- Mg₄VPAs₆ (Cm): PET-OMAD-S (machine-learned potential) formation energy -0.18 eV per atom
- In₃AlP₄ (R3m): HISS calculated band gap 2.37 eV; vs observed: In3AlP4 (alloy, P63mc): band gap 2.05 eV (nanostructure, 300 K, cathodoluminescence)
- Co₃IrGeSi₃ (R3): HSE06 formation energy -0.33 eV per atom
- Pt3S4Se2 (P3m1): rVV10 volume 20.0 Å³ per atom
- Nb₅VIn₂ (I4/mmm): MACE-MPA-0 (machine-learned potential) shear modulus (Hill average) 46.55 GPa, Young's modulus (Hill average) 124.4 GPa, highest zone-centre vibration of the computed cell 182.2 cm⁻¹, energy of mixing from Nb3In and V3In in the P4/mmm structure 10.41 meV/atom, Poisson's ratio (Hill average) 0.336, longitudinal speed of sound in a polycrystal 4.758 km/s
- Sr2Cu2MgO2Se2 (I4/mmm): PBEsol elastic Debye temperature 350.7 K
- beta-cristobalite silica (I4̄2d), +1.5% shear strain between [110] and [001]: PET-OMat-S+D3(BJ) (machine-learned potential) energy relative to the unstrained cell 0.407 meV/atom, shear stress 0.545 GPa
- Fr₃CsPt₂H₄ (Amm2): HSE06 longest distance from Fr to its first shell of neighbours 3.711 Å